We ran DFT (r2SCAN) on BiInHf2O8 (P2) and found that its formation energy is -2.52 eV/atom. When rosiaite (PbSb2O6) is calculated with DFT (r2SCAN), the formation energy is -1.55 eV/atom. We ran DFT (r2SCAN) on Al2Sc6N (Fm-3m, no. 225) and found that its formation energy is -0.75 eV/atom. When Cd9O2S7 (P-4m2) is calculated with DFT (r2SCAN), the formation energy is -0.87 eV/atom. We ran r2SCAN+rVV10 on B13CN (P2_1/m, no. 11) and found that its formation energy is -0.28 eV/atom. We ran DFT (r2SCAN) on Os5Ti2Zr2Sc (P4/mmm, no. 123) and found that its formation energy is -0.65 eV/atom. When Tl7Ca2Cd12Te9F17 (P-4m2) is calculated with r2SCAN+rVV10, the formation energy is -1.76 eV/atom. When Nb2CP (P63/mmc) is calculated with DFT (r2SCAN), the formation energy is -0.89 eV/atom. We ran DFT (r2SCAN) on Ir2TaMg2 (I4/mmm, no. 139) and found that its formation energy is -0.54 eV/atom. We ran DFT (r2SCAN) on Hf2Ta4N3 (P42/mnm) and found that its formation energy is -1.02 eV/atom. When SrHfO3 (Pnma) is calculated with DFT (r2SCAN), the formation energy is -3.65 eV/atom. Experiment gives it a formation enthalpy of -1784 kJ/mol (298 K, Kubaschewski's thermochemical tables). We ran DFT-PBEsol on CoW2V (P4/mmm, no. 123) and found that its formation energy is 0.09 eV/atom. We ran DFT (r2SCAN) on ScHTe (P6_3/mmc, no. 194) and found that its formation energy is -1.01 eV/atom. We ran r2SCAN+rVV10 on GeSi4C5 (Cmc21) and found that its formation energy is -0.18 eV/atom. When W2TaB6 (R-3m, no. 166) is calculated with DFT (r2SCAN), the formation energy is -0.44 eV/atom. We ran DFT (r2SCAN) on BePtTa (Pnma, no. 62) and found that its formation energy is -0.66 eV/atom. When ZrBeSi (P63/mmc) is calculated with DFT (r2SCAN), the formation energy is -0.79 eV/atom. When ZnHf5B8 (R-3m, no. 166) is calculated with DFT (r2SCAN), the formation energy is -0.93 eV/atom. We ran DFT (r2SCAN) on Ta2Hf2C3 (R-3m, no. 166) and found that its formation energy is -0.92 eV/atom. When Cd2SnGeN4 (I-4) is calculated with DFT (r2SCAN), the formation energy is 0.02 eV/atom. When PrRh4Ga (P6/mmm) is calculated with DFT-PBEsol, the formation energy is -0.50 eV/atom. When Mg2Sc2N (P-3m1, no. 164) is calculated with vdW-DF-cx, the formation energy is -0.87 eV/atom. When Na3CuTa4O12 (Pm) is calculated with DFT (r2SCAN), the formation energy is -2.72 eV/atom. We ran DFT (r2SCAN) on Zn5Si2O10 (P4_2/ncm, no. 138) and found that its formation energy is -1.95 eV/atom.